Task: estimate the DD-r²SCANH result for Sr2ScO3H (space group I4mm).
Answer: calculated smallest direct gap 6.867 eV

Task: estimate the vdW-DF3-opt1 result for magnesium carbide (MgC2) (space group C2/m).
Answer: calculated smallest direct gap 3.534 eV

Q: What does DD-RSH-CAM give for Bi4Se3O4 (space group Amm2) (ε_biax = -1.2% in the (010) plane)?
A: The calculated smallest direct gap is 1.689 eV.

As measured, unstrained MgGa2Se4 (defect chalcopyrite-like, tetragonal, I-4) has a band gap of 2.96 eV (powder, 300 K, UV-Vis-NIR diffuse reflectance).
Task: estimate the DFT-PBEsol result for MgGa2Se4 (space group I-4) (on the lattice of MgAl2Se4).
Answer: calculated smallest direct gap 1.887 eV

Q: What does HSE06+D3 give for TeBr3 (space group Cm)?
A: The calculated smallest direct gap is 2.931 eV.

Task: estimate the MS1 result for BaPdTe (space group F-43m).
Answer: calculated smallest direct gap 0.701 eV

Q: What does DFT-HSE06 give for silver mercury gallium sulfide (AgHg2GaS4) (space group I-42m) (ε_biax = +2% in the (001) plane)?
A: The calculated smallest direct gap is 1.156 eV, the energy relative to the unstrained cell is 3.137 meV/atom and the mean in-plane stress, positive in tension is 1.043 GPa.

Q: What does rVV10 give for WSCl4 (space group P-1) (at 1 GPa)?
A: The calculated smallest direct gap is 1.578 eV.

Q: What does HSE12 give for ordered BeZnTe0.5Se1.5 (space group Pm) (ε_biax = +2% in the (100) plane)?
A: The calculated smallest direct gap is 2.587 eV, the energy relative to the unstrained cell is 7.490 meV/atom and the mean in-plane stress, positive in tension is 2.736 GPa.

Task: estimate the DFT-r2SCAN result for ordered In0.2Ga0.8P0.6As0.4 (space group R3m) (uniaxially strained by +1.5% along [11-20]).
Answer: calculated smallest direct gap 1.077 eV

Task: estimate the DFT-HSE06 result for TiSiC2 (space group P-4m2) (+2.4% [100] uniaxial strain, lateral dimensions fixed).
Answer: calculated smallest direct gap 1.706 eV

Q: What does DFT-HSE06 give for AlBN2 (space group P3m1) (at 5 GPa)?
A: The calculated smallest direct gap is 6.770 eV.

Task: estimate the MS0 result for Sc2InN3 (space group Immm).
Answer: calculated smallest direct gap 2.219 eV

Task: estimate the r²SCAN0 result for Ba4PBiO (space group I4mm).
Answer: calculated smallest direct gap 2.029 eV

Q: What does mTASK give for beryllium copper tin selenide (BeCu2SnSe4) (space group I-42m) (cell parameters taken from BeCu2SnS4)?
A: The calculated smallest direct gap is 0.600 eV.

As measured, In0.5Al0.5P (zincblende random alloy, F-43m) has a smallest direct gap of 2.6 eV (film, low-temperature optical absorption).
Q: What does RS-DDH give for CuPt-ordered InAlP2 (space group R3m) (at 3 GPa)?
A: The calculated smallest direct gap is 2.493 eV.